First-principles data

According to AM05, nickel monosilicide (NiSi) [Pnma, No. 62] (at the lattice parameters of NiGe) has a density of states within about 0.2 eV of the Fermi level of 0.281 states/eV per atom.

According to DFT-PBE, iron monoboride (FeB) [Pnma, No. 62] (under uniaxial strain of +1% in the [001] direction) has a density of states within about 0.2 eV of the Fermi level of 0.784 states/eV per atom, a spin polarisation near the Fermi level of -75.39 % and a largest spin moment on one atom of 1.190 μB. In experiments on unstrained FeB (Pnma), the ordered moment is 1.1 μB (for Fe, 4 K, magnetisation).

At the DFT-PBEsol level, Sn2GeGa5 [P3m1] (on the lattice of Sn2GeSi5) shows a density of states within about 0.2 eV of the Fermi level of 0.491 states/eV per atom.

At the DFT-PBEsol level, SnSi2Ge3 [P3m1] (+3% biaxial strain in the (0001) plane, other dimensions held) shows a density of states within about 0.2 eV of the Fermi level of 0.044 states/eV per atom, an energy relative to the unstrained cell of 20.48 meV/atom and a mean in-plane stress, positive in tension of 4.359 GPa.

At the MS2 level, PbCd₇ [P4/mmm, No. 123] shows a density of states within about 0.2 eV of the Fermi level of 0.377 states/eV per atom.

At the optB86b-vdW level, Hf₂Si₂PI [P4mm, No. 99] (remark: doubtful) shows a density of states within about 0.2 eV of the Fermi level of 0.171 states/eV per atom.

At the DFT (r2SCAN) level, PdFe₆Mn [P4/mmm, No. 123] shows a density of states within about 0.2 eV of the Fermi level of 0.636 states/eV per atom, a spin polarisation near the Fermi level of -61.72 % and a largest spin moment on one atom of 3.544 μB.

At the DFT-PBEsol level, CuRu₃ [P6̄m2, No. 187] shows a density of states within about 0.2 eV of the Fermi level of 0.721 states/eV per atom, a mean Fermi velocity of 5.136 10⁵ m/s, a Drude plasma energy (mean over directions) of 6.676 eV, a Drude plasma energy (in the basal plane) of 7.274 eV, a Drude plasma energy (along c) of 5.281 eV and a resistivity times mean free path, ρλ (mean over directions) of 6.371 10⁻¹⁶ Ω m².

According to vdW-DF-C09, ordered TiGe₀.₂₅Si₀.₇₅ [R3, No. 146] has a density of states within about 0.2 eV of the Fermi level of 0.726 states/eV per atom.

At the DFT-PBE level, Cr₂BaAs₂ [I4/mmm, No. 139] shows a density of states within about 0.2 eV of the Fermi level of 0.715 states/eV per atom and a largest spin moment on one atom of 2.529 μB. Experiment gives it an ordered moment of 1.88 μB (ThCr2Si2 type tetragonal, for Cr, 2 K, powder neutron diffraction).

According to DFT-PBEsol, AlRu₂W [Fm3̄m, No. 225] has a density of states within about 0.2 eV of the Fermi level of 0.982 states/eV per atom and a mean Fermi velocity of 2.579 10⁵ m/s.

At the DFT-PBEsol level, platinum monosilicide (PtSi) [F4̄3m, No. 216] (at p = 12 GPa) shows a density of states within about 0.2 eV of the Fermi level of 0.383 states/eV per atom and a mean Fermi velocity of 9.833 10⁵ m/s.

At the DFT (r2SCAN) level, Ti5CN4 [I4/m] (-0.8% biaxial strain in the (001) plane) shows a density of states within about 0.2 eV of the Fermi level of 0.384 states/eV per atom, an energy relative to the unstrained cell of 2.600 meV/atom and a mean in-plane stress, positive in tension of -5.225 GPa.

At the DFT-PBEsol level, a two-dimensional structure of SnCuO₂ (uniaxial strain of +2% parallel to the shortest primitive vector) (remark: doubtful) shows a density of states within about 0.2 eV of the Fermi level of 0.235 states/eV per atom, an energy relative to the unstrained cell of 2.322 meV/atom and a uniaxial stress, positive in tension of 1.097 N/m.

According to LAK, WTa₂HfC₄ [R3m, No. 160] has a density of states within about 0.2 eV of the Fermi level of 0.295 states/eV per atom.

At the DFT-PBEsol level, PbGeCSi [R3m, No. 160] (at p = 16 GPa) shows a density of states within about 0.2 eV of the Fermi level of 0.310 states/eV per atom and a mean Fermi velocity of 10.63 10⁵ m/s.

At the DFT (LDA) level, CoI2 [P-3m1] (at 0.5 GPa) shows a density of states within about 0.2 eV of the Fermi level of 0.770 states/eV per atom, a mean Fermi velocity of 2.905 10⁵ m/s, a spin polarisation near the Fermi level of 69.00 % and a largest spin moment on one atom of 0.792 μB.

At the DFT-PBE level, a two-dimensional structure of ReMoS₄ (+1.6% in-plane biaxial strain) shows a density of states within about 0.2 eV of the Fermi level of 0.589 states/eV per atom, an energy relative to the unstrained cell of 3.841 meV/atom and a mean in-plane stress, positive in tension of 1.028 N/m.

According to LAK, VWO5 [I4mm] (on the lattice of IrWO5) has a density of states within about 0.2 eV of the Fermi level of 0.351 states/eV per atom.

According to SCAN, PtNi [R3̄m, No. 166] (+2% biaxial strain parallel to (0001)) has a density of states within about 0.2 eV of the Fermi level of 0.426 states/eV per atom, a mean Fermi velocity of 6.895 10⁵ m/s, a spin polarisation near the Fermi level of -16.32 % and a largest spin moment on one atom of 1.088 μB. When unstrained Ni0.5Pt0.5 (alloy, Fm-3m) is measured, the ordered moment is 0.28 μB (for Ni, magnetic diffuse neutron scattering).

At the DFT-PBEsol level, GaSb [Pm-3m] shows a density of states within about 0.2 eV of the Fermi level of 0.528 states/eV per atom.

According to AM05, PbInTe₂ [P4/mmm, No. 123] has a density of states within about 0.2 eV of the Fermi level of 0.410 states/eV per atom and a mean Fermi velocity of 5.549 10⁵ m/s.

According to PBE+D3(BJ), Pt₂NbS₂Te₄ [P3m1, No. 156] (-1% biaxial strain parallel to (0001)) has a density of states within about 0.2 eV of the Fermi level of 0.557 states/eV per atom, an energy relative to the unstrained cell of 1.425 meV/atom and a mean in-plane stress, positive in tension of -1.025 GPa.

At the DFT-PBEsol level, TiPtCuAl3 [Amm2] shows a density of states within about 0.2 eV of the Fermi level of 0.468 states/eV per atom.